According to r²SCAN, CaGaSn4 [Immm] has a density ρ of 6.062 g/cm3, a mean distance to the closest neighbouring atom of 3.043 Å, a lattice constant a of 4.426 Å, a cell parameter along the b axis of 6.814 Å, a lattice parameter c of 10.62 Å and an average Ga-site bond length (10 nearest neighbors) of 3.198 Å.
At the r²SCAN level, Ta2MnPd9 [I4/mmm] (I4/mmm order with 67% unlike pairs) (remark: not the ground state) shows a magnetic moment of 0.4 μ_B/atom.
According to r²SCAN, SrLi2Cu [Cmcm] has a density ρ of 2.807 g/cm3, a mean distance to the closest neighbouring atom of 2.829 Å, a lattice constant a of 4.284 Å, a cell parameter along the b axis of 11.13 Å, a lattice parameter c of 8.196 Å and an average Cu-site bond length (6 nearest neighbors) of 2.728 Å.
At the WC level, SnGe5Se12 [C2] (-1% uniaxial strain along [100]) shows a calculated smallest valence-to-conduction band gap at the same k-point of 1.636 eV.
According to HSE06, Ni9ZnBi2 [P4/mmm] has a magnetic moment of 0.3 μ_B/atom.
At the PBEsol level, TiGe2 [Pnma] shows a volume of 16 Å3/atom. As measured, TiGe2 (Fddd) has a volume of 15.97 Å³/atom (diffraction).
At the HSE06 level, Mg3WAu12 [P4/mmm] shows a N(E) within ~0.4 eV of EF of 0.385 states/eV per atom.
According to SevenNet-l3i5 (machine-learned potential), Ti2Rh [I4/mmm] (+1.5% uniaxial strain along [001]) has a volume of 16 Å3/atom.
According to PBEsol, Sr2FeIr4Ge3 [P-4m2] has a N(E) within ~0.2 eV of EF of 0.579 states/eV per atom, a spin polarization P close to the Fermi level of -33.72 % and a maximum local spin moment of 2.734 μB.
At the SCAN level, Na2PtC6N6 [P-31m] (+1.5% biaxial strain in the (0001) plane, other dimensions held) (remark: doubtful) shows a directionally averaged hole effective mass (harmonic mean) of 3.874 m_e.
At the LDA level, TaRu2 [P6422] (at 6 GPa) shows a N(E) within ~0.2 eV of EF of 1.181 states/eV per atom.
According to PET-OMat-S (machine-learned potential), In7P2As3Sb2 [R3m] (remark: without LO-TO splitting) has an ω_max(Γ) of 290 cm^-1.